DFT results

Q: What does TASK give for Ca2BaTe3 in P-3m1, no. 164?
A: The CBM effective mass is 0.38 m₀.

Q: What does GFN1-xTB (tight binding) give for Pt7Ga in Fm-3m (remark: without LO-TO splitting)?
A: The maximum zone-center phonon frequency (no LO-TO splitting) is 167 cm-1.

Task: estimate the r2SCAN result for RbCaH2F in P4/mmm (+1.6% uniaxial strain along [100], other dimensions held).
Answer: static k value 11

Q: What does PBEsol give for TiRuAl4 in Amm2, no. 38 (remark: without LO-TO splitting)?
A: The maximum zone-center phonon frequency (no LO-TO splitting) is 390 cm-1.

Q: What does r2SCAN give for PtNiCoAl3 in P4mm?
A: The E_f is -0.7 eV atom⁻¹.

Q: What does HSE06 give for Ba2RuN2 in I4/mmm, no. 139 (remark: doubtful: it includes the strain energy of another functional's geometry)?
A: The E_f is -0.5 eV atom⁻¹.

Q: What does PBEsol+D3(BJ) give for BaSrCa2Zn in P4/mmm?
A: The atomic volume is 40 Å³ per atom.

Q: What does r2SCAN give for Cd2Zn3Se3Te2 in R3m, no. 160 (remark: without LO-TO splitting)?
A: The maximum zone-center phonon frequency (no LO-TO splitting) is 230 cm-1.

Q: What does HSE06 give for Zr6ScGa2P3 in C2/m, no. 12?
A: The min. optical phonon freq. at Γ (imag. as negative) is -96.95 cm-1.

Task: estimate the TASK result for LuHOSe in P2_1/m, no. 11 (remark: doubtful).
Answer: orientationally averaged effective hole mass (harmonic average) 0.802 m₀

Q: What does HSE06 give for InGa3Al2As6 in P3m1, no. 156?
A: The calculated energy band gap is 1.0 eV.

Task: estimate the PBEsol result for NiPt2Pd in P4/mmm (remark: without LO-TO splitting).
Answer: maximum zone-center phonon frequency (no LO-TO splitting) 250 cm-1

Task: estimate the r2SCAN result for chalcopyrite AgAlSe2.
Answer: energy per atom referenced to the P-4m2 structure -37.32 meV per atom

Task: estimate the r2SCAN result for Ru2Al3 in I4/mmm, no. 139 (remark: without LO-TO splitting).
Answer: maximum zone-center phonon frequency (no LO-TO splitting) 415 cm-1

Q: What does r2SCAN give for BeAg2TiSe4 in I-4 (at 2 GPa)?
A: The calculated energy band gap is 1.2 eV.

Task: estimate the r2SCAN result for ZnCd3SeTe3 in Pmm2.
Answer: min. optical phonon freq. at Γ (imag. as negative) 30.86 cm-1

Task: estimate the r2SCAN result for MgGaP in P4/nmm, no. 129.
Answer: N(E) within ~0.4 eV of EF 0.310 states/eV per atom and ω_max(Γ) of the simulation cell 363.4 cm-1

Task: estimate the AM05 result for Cs3TeO4H in P-43m, no. 215.
Answer: calculated smallest valence-to-conduction band gap at the same k-point 0.845 eV

Task: estimate the PBEsol result for Hf2FePd9 in P-3m1, no. 164 (remark: not the ground state).
Answer: net magnetization 0.4 Bohr magnetons per atom

Task: estimate the PBEsol result for Ba3Sc2S6 in I4/mmm, no. 139.
Answer: orientationally averaged effective hole mass (harmonic average) 0.610 m₀, Hill shear modulus 24.88 GPa, E_Hill 64.63 GPa, elastic stiffness coefficient c11 94.15 GPa and elastic stiffness coefficient c12 45.79 GPa

Q: What does HISS give for LaAsS2 in Cm, no. 8?
A: The calculated smallest valence-to-conduction band gap at the same k-point is 1.507 eV.

Q: What does PBEsol give for HfHgTe2 in P3m1, no. 156?
A: The elastic stiffness coefficient c44 is -4.98 GPa.

Q: What does HSE06 give for TiCu in P2_1/m, no. 11 (fixed TiPt cell)?
A: The net magnetization is 0.7 Bohr magnetons per atom.

Task: estimate the HSE06 result for Lu2B2O4SeS in Cm.
Answer: calculated energy band gap 3.6 eV

Task: estimate the DD-r2SCANH result for Ag2VPO6 in C2/m (+1% biaxial strain in the (010) plane).
Answer: calculated energy band gap 4.0 eV

Task: estimate the rigid-ion Morse (force field) result for ZnGeO3 ilmenite (under biaxial strain of +1.2% in the (0001) plane).
Answer: atomic volume 10 Å³ per atom

Q: What does rSCAN give for CaZn2In in Fm-3m, no. 225 (remark: doubtful)?
A: The ⟨vF⟩ is 10.74 10⁵ m/s.

Q: What does r2SCAN give for Ga2AlBP4 in R3m, no. 160 (remark: doubtful)?
A: The static k value is 11.

Q: What does PBEsol give for InBiSb2O6 in Pc, no. 7?
A: The E_f is -1.3 eV atom⁻¹.

Task: estimate the HSE06 result for AgInTe2 in R3m, no. 160.
Answer: E_f -0.3 eV atom⁻¹
As measured, AgInTe2 (I-42d) has a formation enthalpy of -115 kJ/mol (at 298 K, by electromotive force measurements).

Task: estimate the LC-ωPBE+SOC result for Mg3SnS2Te2 in P3m1, no. 156 (under an applied pressure of 6 GPa).
Answer: calculated smallest valence-to-conduction band gap at the same k-point 5.542 eV

Q: What does r2SCAN+D3(BJ)-ATM give for Na2LiRhH6 in Fm-3m?
A: The static k value is 10.